{"compound": "zinc-blende BeS", "space_group": "F-43m", "system": "at 6 GPa", "method": "GW (G₀W₀@PBE)", "calculated band gap [eV]": 4.26, "experiment": "BeS (F-43m) at ambient pressure: band gap 5.5 eV"}
{"compound": "Ca2Ge", "space_group": "Fm-3m, No. 225", "method": "HSE06@PBE", "calculated band gap [eV]": 1.09}
{"compound": "SnS2", "space_group": "I-42d, No. 122", "method": "HSE06@PBE", "calculated band gap [eV]": 2.78, "experiment": "SnS2 (CdI2 type, P-3m1): band gap 2.21 eV (single crystal, 300 K, indirect, allowed transitions, optical absorption)"}
{"compound": "Mg2SiO4", "space_group": "Fd-3m, No. 227", "system": "-0.8% (001) biaxial strain", "method": "HSE06@PBE", "calculated band gap [eV]": 7.05, "experiment": "unstrained Mg2SiO4 (forsterite, Pnma): optical gap 7.5 eV (single crystal, onset of absorption, possibly excitonic, band gap may be higher, optical transmission)"}
{"compound": "Al3InP4", "space_group": "P-43m, No. 215", "method": "LDA", "calculated band gap [eV]": 1.67}
{"compound": "xenotime-type ScPO4", "method": "mBJ", "calculated band gap [eV]": 5.84, "experiment": "optical gap 7.5 eV (powder, exciton peak in VUV luminescence excitation spectrum)"}
{"compound": "antifluorite K2Se", "space_group": "Fm-3m", "method": "PBEsol", "calculated band gap [eV]": 2.13}
{"compound": "CaMgS2", "space_group": "P4/mmm", "method": "PBEsol", "calculated band gap [eV]": 2.13}
{"compound": "cubic BaF2", "system": "at a pressure of 8 GPa", "method": "HSE06@PBE", "calculated band gap [eV]": 9.34, "experiment": "BaF2 (Fm-3m) at ambient pressure: band gap 10.59 eV"}
{"compound": "half-Heusler LiMgAs", "method": "GW (G₀W₀@PBE)", "calculated band gap [eV]": 2.03}
{"compound": "wurtzite AgBr", "method": "optB88-vdW", "calculated band gap [eV]": 1.03, "experiment": "AgBr (Fm-3m): band gap 2.5 eV (powder, UV-vis diffuse reflectance)"}
{"compound": "cubic antiperovskite K3AuO", "system": "-1.5% (001) biaxial strain", "method": "PBEsol+D3", "calculated band gap [eV]": 0.30}
{"compound": "antifluorite Na2S", "method": "LDA", "calculated band gap [eV]": 2.29}
{"compound": "MgAl2S4", "space_group": "Fd-3m", "method": "PBE", "calculated band gap [eV]": 2.53, "experiment": "MgAl2S4 (Pnma): band gap 4.14 eV (single crystal, 300 K, optical energy gap)"}
{"compound": "GeSiC2", "space_group": "P-4m2", "method": "GW (G₀W₀@PBE)", "calculated band gap [eV]": 2.21}
{"compound": "HfTiN2", "space_group": "R-3m, No. 166", "method": "vdW-DF-cx", "calculated band gap [eV]": 0.00}
{"compound": "2H-CuInO2", "space_group": "P6_3/mmc, No. 194", "method": "HSE06", "calculated band gap [eV]": 1.70}
{"compound": "TiAu2In", "space_group": "Fm-3m", "method": "PBEsol", "calculated band gap [eV]": 0.00}
{"compound": "Mg2SeS", "space_group": "P4/mmm, No. 123", "method": "r²SCAN", "calculated band gap [eV]": 2.82}
{"compound": "rock-salt MgS", "space_group": "Fm-3m, No. 225", "method": "GW (G₀W₀@PBE)", "calculated band gap [eV]": 4.20}
{"compound": "TiAl3-type TaGa3", "system": "under biaxial strain of +2.4% in the (001) plane, other dimensions fixed", "method": "PBE", "calculated band gap [eV]": 0.00}
{"compound": "CdTe", "system": "under biaxial strain of +1.5% in the (001) plane, other dimensions fixed", "method": "GW (G₀W₀@PBE)", "calculated band gap [eV]": 1.24, "experiment": "unstrained CdTe (zinc blende, F-43m): band gap 1.5 eV"}
{"compound": "TaW2N3", "space_group": "P-6m2, No. 187", "method": "PBE", "calculated band gap [eV]": 0.00}
{"compound": "Cs2SnBr4Cl2", "space_group": "I4/mmm, No. 139", "method": "HSEsol", "calculated band gap [eV]": 2.63}
{"compound": "zinc-blende AlP", "space_group": "F-43m, No. 216", "system": "at a pressure of 3 GPa", "method": "PBE+D3", "calculated band gap [eV]": 1.56, "experiment": "AlP (F-43m) at ambient pressure: band gap 2.49 eV (300 K, indirect)"}
{"compound": "α-LaC2", "system": "uniaxial ε_[110] = +2%, ε⊥ = 0", "method": "r²SCAN", "calculated band gap [eV]": 0.00, "experiment": "unstrained LaC2 (tI6 (CaC2 type), I4/mmm): band gap 0 eV (a metal, no gap)"}
{"compound": "kotulskite (PdTe)", "space_group": "P63/mmc", "system": "+1.5% biaxial strain in the (0001) plane, other dimensions held", "method": "PBEsol", "calculated band gap [eV]": 0.00, "experiment": "unstrained PdTe (NiAs type, P63/mmc): band gap 0 eV (a metal, no gap)"}
{"compound": "GaAs", "system": "shear strain of +0.75% between the [110] and [001] directions", "method": "GW (G₀W₀@PBE)", "calculated band gap [eV]": 0.83, "experiment": "unstrained GaAs (F-43m): band gap 1.42 eV (300 K, bulk)"}
{"compound": "Na2HgO2", "space_group": "I4/mmm, No. 139", "system": "under biaxial strain of -4.5% in the (001) plane, other dimensions fixed", "method": "HSE06@PBE", "calculated band gap [eV]": 2.90}
{"compound": "antifluorite Rb2Se", "space_group": "Fm-3m, No. 225", "method": "PBE0@PBE", "calculated band gap [eV]": 3.45}
{"compound": "TiNbC", "space_group": "P3m1, No. 156", "method": "PBE", "calculated band gap [eV]": 0.00}
{"compound": "rock-salt CaTe", "space_group": "Fm-3m", "system": "-2% biaxial strain in the (111) plane", "method": "TPSS", "calculated band gap [eV]": 1.47, "experiment": "unstrained CaTe (Fm-3m): optical gap 4.1 eV"}